- SnGeSe4, ultrathin sheet, +1.2% equibiaxial in-plane strain: LDA (remark: doubtful: the gap is so narrow that the bands may be inverted) effective mass of electrons 0.36 m_0
- B7N6P (I-4m2), +0.75% (001) biaxial strain: GGA-PBEsol ε_zz (z normal to the (001) plane) -0.516 %
- rutile NbO2 (P42/mnm): PET-OMat-S (machine-learned potential) volume 12 Å^3/atom [experimental value: NbO2 (I41/a): volume 11.72 Å³/atom (diffraction)]
- Sn2GeSiO8 (Cmmm): rigid-ion Morse (force field) softest optical mode frequency at q = 0 (negative if unstable) 54.23 cm-1
- CuIn2Al3O8 (Cm), -1% biaxial strain in the (001) plane: LDA volume 11 Å^3/atom
- triclinic BiNbO4: TPSS (remark: doubtful: it includes the strain energy of another functional's geometry) heat of formation -2.0 eV atom⁻¹
- K2Zn3N2Te (P6/mmm), pressurized to 1.5 GPa: LDA lattice parameter a 6.119 Å, c-axis lattice parameter 5.626 Å, ρ_calc 3.914 g/cm3, average nearest-neighbour interatomic distance 2.249 Å, min. Te–1NN distance 3.533 Å, first-shell Te bond distance (max.) 3.533 Å
- RbFe3F10 (I-42m): PBE+U lattice parameter a 7.633 Å, c-axis lattice parameter 10.81 Å